First-principles data

Compound	Symmetry	Case	Method	Result	experimental value
ZnHgCdSe3	No. 8	-	HISS	theoretical Eg^dir 1.431 eV	-
TlF3	No. 62	-	HSEsol	theoretical Eg^dir 3.140 eV	-
Y2Se3(0 1 0) surface	No. 15	12.0 Å film	HSE06	theoretical Eg^dir 2.797 eV	-
ordered Ba0.5Sr0.5ZnSi0.5Sn0.5(11-20) surface	No. 156	8.9 Å film	vdW-DF2	theoretical Eg^dir 0.291 eV	-
MgCdTe2	Pmc21	(110) surface, 11.9 Å film	r2SCAN+D4	theoretical Eg^dir 2.321 eV	-
hexagonal BN	-	2D sheet, 3 layers	HSEsol	theoretical Eg^dir 6.023 eV	BN (hexagonal (layered), P63/mmc): smallest direct gap = 6.42 eV (film, 300 K, photocurrent excitation spectroscopy)
Al2Ga2NP3	No. 156	-	HSE06	theoretical Eg^dir 0.892 eV; hole effective mass (harmonic mean over directions) 0.336 m_0	-
LiCs2Sb(0 1 0) surface	No. 63	21.8 Å film	HISS	theoretical Eg^dir 0.699 eV	-
Cs2TeCl4Br2	I4/mmm	(100) surface, 15.1 Å film	HISS	theoretical Eg^dir 3.593 eV	-
In2Bi2Sb2Te9	No. 12	-	HSE06+D3(BJ)	theoretical Eg^dir 0.622 eV	-
Cs3Cl2Br(11-20) surface	No. 164	12.4 Å film	HISS	theoretical Eg^dir 5.408 eV	-
CaCs2ClI3	No. 71	-	HISS	theoretical Eg^dir 5.490 eV	-
ordered Cd0.5Zn0.5S0.75Te0.25(11-20) surface	No. 160	4.0 Å film	N12-SX	theoretical Eg^dir 3.421 eV	-
Ag2MgGeO4(1 0 0) surface	No. 82	12.5 Å film	GGA-PBEsol	theoretical Eg^dir 0.527 eV	-
wolframite-type NbInO4(0 1 0) surface	-	5.8 Å film	HSE06	theoretical Eg^dir 4.800 eV	-
BiLuO4	No. 13	-	GGA-PBEsol	theoretical Eg^dir 0.509 eV	-